First-principles data

According to r²SCAN, a thin film exposing the (001) face of Sn2CuSr (thickness: approx. 9 Å) has an electronic DOS in a window of about ±0.2 eV centered on the Fermi energy of 0.418 states/eV per atom.
At the MS-PBEl level, Fe5NiAl6 in Cmmm shows a calculated band gap of 0.00 eV.
According to HSE12s, Cr3N in P6_322 has a calculated band gap of 0.00 eV.
At the TASK level, Ca4GeTe4S in I4 shows an effective mass of electrons of 0.50 m0.
According to AM05, chalcopyrite CuInS2 in I-42d has an enthalpy of formation of -0.50 eV/atom. Experimentally, it has a formation enthalpy of -221.7 kJ/mol.
At the N12 level, the (10-11) surface of Ni6ZnGa8 in R-3 (11.1 Å film) shows a calculated band gap of 0.00 eV.
At the r²SCAN level, a S substitutional on P (S_{P}) (8-fold site) in Cu2La2P3 in P-1 (site fraction 1/12) shows a unit cell dimension a of 4.029 Å, a unit-cell parameter b of 7.834 Å, a cell length c of 9.754 Å, an average distance from the dopant site to its 2 nearest neighbors of 2.695 Å and a relative change in mean atomic volume of 1.958 %.
At the r²SCAN level, Al4Cu3Co5Mn4 in P-43m (remark: doubtful: it includes the strain energy of another functional's geometry) shows an enthalpy of formation of -0.33 eV/atom.
At the r²SCAN level, TlVF2 (11-20) in R-3m (4.9 Å thin film) shows an E_vac − EF of 3.18 eV.
According to HSE06, the (100) surface of MnAu6Ag2 in C2/m (8.6 Å film) (remark: doubtful) has a spin polarization P close to the Fermi level of -0.99 %.
At the r²SCAN level, B substituting for Si (site 3 of 3) in Si7CGe6 in R3 (1 in 14) shows a unit cell dimension a of 9.913 Å, a cell length c of 9.235 Å, an average distance from the dopant site to its 4 nearest neighbors of 2.105 Å and a relative change in mean atomic volume of -2.711 %.
At the r²SCAN level, Zn5Au (10-10) in P-62m (4.1 Å thin film) shows a surface energy γ of 1.04 J/m2.
At the PBEsol level, GaCo2Nb2Sb in I-42d shows a stiffness matrix element C13 of 110.0 GPa, a stiffness matrix element C33 of 318.3 GPa, a stiffness matrix element C44 of 84.17 GPa, a Hill-averaged Poisson ratio of 0.281, a polycrystalline longitudinal elastic wave velocity vl of 5.971 km/s and a transverse elastic wave velocity in the polycrystal of 3.295 km/s.
According to HSE06, HfCu2Sr2Se5 (010) in C2/m (8.0 Å thin film) has an E_vac − E_CBM of 2.91 eV.
According to r²SCAN, a neutral Sc-on-Cu antisite in Sc2PdCu in P4/mmm (32-atom cell, from the pure elements) has an energy of formation of 1.61 eV.
According to PBEsol, CoNaF3 (110) in Cmcm (11.4 Å thin film) (remark: doubtful: the cell isn't fully relaxed) has an electronic DOS in a window of about ±0.2 eV centered on the Fermi energy of 0.786 states/eV per atom, a spin polarization P close to the Fermi level of -100 % and a highest spin moment of any atom of 2.612 μ_B.
According to WC, Zr4YN4 (001) in I4/m (4.5 Å thin film) (remark: doubtful: it includes the strain energy of another functional's geometry) has a surface energy γ of 1.72 J/m2.
According to BEEF-vdW, the (11-20) surface of AuSnAs in P3m1 (9.8 Å film) has a calculated band gap of 0.00 eV.
According to HSE06, a neutral missing Gd atom (V_{Gd}) in ZnGdCsTe3 in Cmcm (36-atom simulation cell) has a net spin magnetisation per cell of 34 μ_B and a highest spin moment of any atom of 7.065 μ_B.
According to PBEsol, TaYO4 (100) in Pmn2_1 (3.5 Å thin film) has an ionisation energy of 5.96 eV.
At the HSE03 level, the (110) surface of Rb2PbO3 in Pnma (7.9 Å film) shows an ionisation energy of 5.02 eV.
At the BEEF-vdW level, Pt7ScCa2P3 in I-4m2 shows an electronic DOS in a window of about ±0.4 eV centered on the Fermi energy of 0.324 states/eV per atom.
At the rVV10 level, a freestanding sheet of ReMo2WSe8 in Pm (3 ML) shows a cleavage energy Ecl of 0.52 J/m2.
According to PET-OMat-S (machine-learned potential), Al4FeV3Mn8 in Pm-3m has an enthalpy of formation of -0.30 eV/atom.
According to r²SCAN, CoIrGe2 (110) in P4/mmm (8.2 Å thin film) has a magnetization M of 0.26 μB/atom.
According to r²SCAN, a neutral Pt self-interstitial (Pt_{i}) in Ga4PtIr3Sr2 in P-4m2 (30-site supercell, all Δμ = 0 relative to the elemental phases) has an energy of formation of 1.45 eV.
According to HISS+SOC, Cd3S2Te (100) in Imm2 (8.5 Å thin film) has an E_vac − E_CBM of 3.73 eV.
At the r²SCAN+SOC level, Cu substituting for Ag (site 1 of 2) in Pt5Ag3 in C2/m (1 in 9) shows an electronic DOS in a window of about ±0.4 eV centered on the Fermi energy of 0.817 states/eV per atom.
According to r²SCAN+rVV10, Mn5VTa4 in P4/mmm has an enthalpy of formation of -0.16 eV/atom.
According to LDA, Pb6SeS2Br6 in C2/m has a hole eff. mass (directional harmonic avg.) of 0.497 m0.
At the PBEsol+DMFT level, Co2Pt in I4/mmm shows a maximum PM-phase persistent d-shell moment of 1.033 μ_B and an instantaneous d-shell moment (maximum over sites) of 1.711 μ_B.
At the PBEsol+DMFT level, GaAl3Fe6Re6 in Fmm2 shows a maximum PM-phase persistent d-shell moment of 2.152 μ_B and an instantaneous d-shell moment (maximum over sites) of 2.514 μ_B.